Computed values

formula	space group	system	functional	remark	result	experimental value
half-Heusler ScNiSb	-	neutral vacancy on the Ni sublattice, vs. pure elements, 24 atoms/cell	DFT-PBEsol	-	formation energy E_f 1.22 eV	-
tetragonal Ti2Mo2CN	I-4m2	neutral vacancy on the Mo sublattice, 30 atoms/cell	DFT-r2SCAN	-	density of states N(E) averaged over approximately EF ± 0.4 eV 0.602 states/eV per atom	-
cubic CaTaFe4	F-43m	substitutional Hf on the Ta site, substituted fraction x = 1/4	rSCAN	-	density of states N(E) averaged over approximately EF ± 0.4 eV 0.527 states/eV per atom; DOS spin polarization near EF -19.37 %; net magnetic moment of the simulation cell (spin only) 27.41 Bohr magnetons; largest local spin magnetic moment μ_spin 2.255 Bohr magnetons	-
B2 RuSi(110) slab	-	8.2 Å slab	DFT-PBEsol	-	density of states N(E) averaged over approximately EF ± 0.2 eV 0.404 states/eV per atom	-
trigonal GaAl2P3	P3m1	neutral P-on-Ga antisite, 24 atoms/cell	DFT-PBEsol	-	net magnetic moment of the simulation cell (spin only) 0.095 Bohr magnetons; largest local spin magnetic moment μ_spin 0.013 Bohr magnetons	-
hexagonal KCaCO3F	P-6m2	-	DFT (LDA)	-	calculated smallest direct gap 4.147 eV	-
orthorhombic Ni2CuIn3	Cmmm	-	revPBE	doubtful: the average over energy may be far from the value at the Fermi level itself, and can even change the other way	density of states N(E) averaged over approximately EF ± 0.4 eV 0.469 states/eV per atom	-
Co2CrSi	Fm-3m	-	DFT-r2SCAN	-	density of states N(E) averaged over approximately EF ± 0.4 eV 0.426 states/eV per atom; largest local spin magnetic moment μ_spin 2.048 Bohr magnetons	-
Cs2HgTe2	Pbam	-	PET-MAD-S 1.6 (machine-learned potential)	-	enthalpy of formation -0.96 eV per atom	-
InGaSe2	P63mc	-	PBE+D3(BJ)	-	electron band mass 0.08 m0	-
InAlSb2	R3m	(11-20) surface, 9.0 Å film	DFT (LDA)	-	electron affinity 4.21 eV	-
YTaBr7Cl	P1	-	PBE+D3(BJ)	-	energy of mixing ΔE_mix (reference states: YTaCl8 and YTaBr8, both in space group P2) 0.409 meV per atom	-
baddeleyite TiO2	-	-	DFT-PBE	doubtful: it includes the strain energy of another functional's geometry	enthalpy of formation -3.00 eV per atom	TiO2 (phase not stated): formation enthalpy -944.7 kJ/mol (298 K)
Al4Zr2C5	R-3m	-	PET-MAD-S 1.6 (machine-learned potential)	-	volume 12.1 Å^3/atom	Al4Zr2C5 (R3m): volume 11.86 Å³/atom (diffraction)
monoclinic Nb4V2C3	C2/m	-	DFT-PBE	-	enthalpy of formation -0.49 eV per atom	-
monoclinic ZrSe3	P21/m	neutral vacancy on the Zr sublattice, supercell of 32 atoms, under zirconium-rich conditions	DFT (LDA)	doubtful: it includes the strain energy of another functional's geometry	formation energy E_f 6.82 eV	-